Calculated properties

When LiInO2 (R-3m, #166) is calculated with DFT-HSE06, the calculated band gap Eg is 4.04 eV. In experiments on LiInO2 (I41/amd), the optical gap is 4.0 eV (from a Tauc plot, at an unstated temperature, by diffuse reflectance, on a powder).